Q: What does r2SCAN meta-GGA give for hexagonal IrSb (space group P6_3/mmc, #194)?
A: The room-temperature resistivity is 23 μΩ cm.

Task: estimate the r2SCAN+rVV10 result for tetragonal Na2SnAs2 (space group P-4m2, #115).
Answer: heat of formation -0.4 eV atom⁻¹

Q: What does r2SCAN+rVV10, for the best-conducting or the mean polarisation give for Ba2PdTe4 (space group Immm)?
A: The ħω at interband Im ε = 1 (best-conducting or mean polarization) is 1.72 eV and the energy ħω_pl of the lowest plasma resonance (highest-conductivity or mean polarisation) is 1.56 eV.

Q: What does r2SCAN meta-GGA give for tetragonal Lu7Y2Pd5Cu2 (space group P4mm, #99)?
A: The volume is 22 Å^3/atom.

Task: estimate the HSE06 hybrid DFT result for BaH2S2 (space group R-3m).
Answer: computed direct band gap 4.14 eV

Q: What does HSE06 hybrid DFT give for trigonal Rb2KGe3Cl9 (space group P3c1, #158)?
A: The computed E_gap is 4.0 eV.

Task: estimate the HSE06 hybrid DFT result for MgSnN2 (space group Pna21).
Answer: computed direct band gap 2.27 eV
When MgSnN2 (alloy, Fm-3m) is measured, the band gap is 2.3 eV.

Q: What does r2SCAN meta-GGA give for Zr3TcOs2 (space group P-3m1)?
A: The heat of formation is -0.6 eV atom⁻¹.